Compound; Space group; Method; Result; expt.
NpCe2K3N6; C2/m, No. 12; r²SCAN shifted to the HSE06 gap; "n(589 nm, E ⊥ ab) 2.25; refractive index along the b axis at 589 nm 2.93; refractive index na at 589 nm 2.93"; -
K2NiF4-type Ca2GeO4; -; r²SCAN shifted to the HSE06 gap; "ordinary-ray index of refraction at a wavelength of 589 nm 1.87; refractive index along the c axis at 589 nm 1.90"; -
InBa2Li4Sb3; P-4m2, No. 115; r²SCAN+rVV10; volume per atom 26.4 A^3/atom; -
SnCuLaS3; Pnma, No. 62; r²SCAN with spin–orbit coupling; "energy separation of the spin-split valence bands 0.00 meV; spin-splitting parameter α of the valence band 0.00 eV Å; spin splitting ΔCB 0.00 meV; conduction band spin splitting parameter αc 0.00 eV Å"; -
Sn3MgBa; I-4m2, No. 119; DFT-r2SCAN; mean imaginary part of the interband dielectric function from 800 to 2500 nm 30; -
C32H16I2N8Sn; P-1, No. 2; r²SCAN+rVV10; "hole effective mass along a direction 8° from [110] 4.0 m0; hole effective mass along a direction 11° from [10−1] 7.8 m0"; -
ZrCuSiAs-type ZnLaAsO; P4/nmm, No. 129; DFT-r2SCAN; energy offset between the first and second valence bands 0.00 eV; -
In2Ba2O5; Ima2, No. 46; DFT-r2SCAN; "Bader partial charge averaged over Ba sites 1.56 e; Bader partial charge averaged over In sites 1.84 e; Bader partial charge averaged over O sites -1.36 e"; -
Pt3PdAg2S8; P2/m, No. 10; DFT-r2SCAN; "Pt–S nearest-neighbor distance 2.33 Å; Pd–S nearest-neighbor distance 2.40 Å; Ag–S nearest-neighbor distance 2.50 Å"; -
CdPaPuO6; P42nm; r²SCAN+U; "electric field gradient (EFG) Vzz at cadmium nuclei 4.75 ×10²¹ V/m²; ηQ(Cd) 0.05"; -
V2Ru; Cmcm; DFT-r2SCAN; "CIELAB lightness L* 83; color coordinate a* 0.00; colour coordinate b* 0.00; chroma C* 1"; -
NbP2; C2/m; DFT-r2SCAN; "Nb 4d contribution to N(EF) in states per eV per Nb atom 0.069; P 3p contribution to N(EF) in states per eV per P atom 0.025"; -
Zn3AgY2; Fmmm, No. 69; DFT-r2SCAN; "Y 4d contribution to N(EF) in states per eV per Y atom 1.12; Ag 4d contribution to N(EF) in states per eV per Ag atom 0.047; Zn 3d contribution to N(EF) in states per eV per Zn atom 0.010"; -
CoScAsH; P4/nmm, No. 129; DFT-r2SCAN; "magnetization 0.17 T; spin polarization at EF 31 %"; -
TiSiAs; P4/nmm, No. 129; DFT-r2SCAN; formation energy per atom -0.66 eV/atom; -
ordered IrGa0.5Al1.5; Pmc21, No. 26; DFT-r2SCAN; "Ir–Al nearest-neighbor distance 2.50 Å; Ir–Ga nearest-neighbor distance 2.64 Å"; -
RhNiSr2O5; Cc, No. 9; r²SCAN+U shifted to the HSE06 gap; "static index of refraction (electronic only) 2.98; high-frequency dielectric constant 8.89; 589 nm refractive index 1.65; long-wavelength birefringence 1.254; birefringence at a wavelength of 589 nm 0.697; optical absorption edge at 1 μm⁻¹ (direct transitions only) 1.09 eV"; -
Fe8BaAs4; I4/m, No. 87; DFT-r2SCAN; "Ba 5d contribution to N(EF) in states per eV per Ba atom 0.25; Fe 3d contribution to N(EF) in states per eV per Fe atom 0.46; As 4s contribution to N(EF) in states per eV per As atom 0.015; As 4p contribution to N(EF) in states per eV per As atom 0.31"; -
Bi3Pd2; R-3c, No. 167; r²SCAN+rVV10; "shear modulus 7.4 GPa; elastic modulus (E) 21.4 GPa; Poisson ratio 0.46; density ρ 11.1 g/cm^3; modulus of hydrostatic compression 82.9 GPa; universal anisotropy index (5G_V/GR + KV/KR − 6) 6.6"; -
Nd3NS3; Pnma, No. 62; DFT-r2SCAN; "stiffness matrix element C11 85.0 GPa; stiffness matrix element C12 50.1 GPa; stiffness matrix element C13 29.5 GPa; stiffness matrix element C22 143 GPa; stiffness matrix element C23 49.8 GPa; stiffness matrix element C33 87.0 GPa"; -
VWO4; Cmmm; r²SCAN+U; "shear modulus 92.1 GPa; elastic modulus (E) 245 GPa; Poisson ratio 0.33; density ρ 7.57 g/cm^3; modulus of hydrostatic compression 238 GPa; universal anisotropy index (5G_V/GR + KV/KR − 6) 2.4"; -
Y12Fe6Bi; Im-3; DFT-r2SCAN; "absolute value of the spin moment μS at the Fe site (SOC included) 2.21 Bohr magnetons; net spin magnetisation including spin-orbit coupling 8.95 μB per formula unit"; -
PdY6Se3S2; C2/m, No. 12; DFT-r2SCAN; "CIELAB lightness L* 69; color coordinate a* 7; colour coordinate b* 26; chroma C* 27"; -
Ga4PtMg; Cmcm, No. 63; DFT-r2SCAN; "interband ε2 at 3 eV 15; interband ε2 at 5 eV 6.0"; -
Pb3Pd2RhCe2La; Amm2, No. 38; DFT-r2SCAN; "electric field gradient (EFG) Vzz at lanthanum nuclei 4.02 ×10²¹ V/m²; ηQ(La) 0.19; La quadrupolar coupling constant CQ (absolute value) 20.0 MHz; highest La NQR frequency 4.27 MHz; electric field gradient (EFG) Vzz at rhodium nuclei 4.11 ×10²¹ V/m²; ηQ(Rh) 0.30"; -
magnesite (MgCO3); R-3c, No. 167; DFT-r2SCAN; "shear modulus 71.7 GPa; elastic modulus (E) 179 GPa; Poisson ratio 0.25; density ρ 3.02 g/cm^3; modulus of hydrostatic compression 113 GPa; universal anisotropy index (5G_V/GR + KV/KR − 6) 0.73"; shear modulus 69.9 GPa (Brillouin scattering), Young's modulus 169.7 GPa (magnesite), Poisson's ratio 0.247 (magnesite), density 3.04 g/cm³ (magnesite, synthetic), bulk modulus 112.34 GPa (magnesite, 298 K)
PtBaSi; P21/c, No. 14; DFT-r2SCAN; "unscreened intraband plasma energy 2.28 eV; smallest principal value of unscreened ħω_p 1.82 eV; lowest-energy plasmon 11.02 eV; localized surface plasmon resonance quality factor −ε1/ε2 at 633 nm 0.04; αs (opaque sample) 53 %; luminous transmittance T_lum for a 10 nm thin film 42 %"; -
Ca2YCu9; R-3m; DFT-r2SCAN; formation energy per atom -0.13 eV/atom; -
AlYb2Si2; P4/mbm, No. 127; DFT-r2SCAN; "Yb 5d contribution to N(EF) in states per eV per Yb atom 0.41; Yb 4f contribution to N(EF) in states per eV per Yb atom 1.49; Al 3p contribution to N(EF) in states per eV per Al atom 0.17; Si 3p contribution to N(EF) in states per eV per Si atom 0.27"; -
Al3ZnCr8; P4/mmm, No. 123; DFT-r2SCAN; "relative change in magnetic moment per unit volumetric strain, (dM/M)/(dV/V) 1.55; modulus of hydrostatic compression 110 GPa"; -
Al2AgV; P4/mmm, No. 123; DFT-r2SCAN; "electric field gradient (EFG) Vzz at vanadium nuclei 2.44 ×10²¹ V/m²; ηQ(V) 0.00; V quadrupolar coupling constant CQ (absolute value) 3.06 MHz; highest V NQR frequency 0.657 MHz; electric field gradient (EFG) Vzz at silver nuclei 2.30 ×10²¹ V/m²; ηQ(Ag) 0.00"; -
AgYO; P4/nmm, No. 129; DFT-r2SCAN; formation energy per atom -2.19 eV/atom; -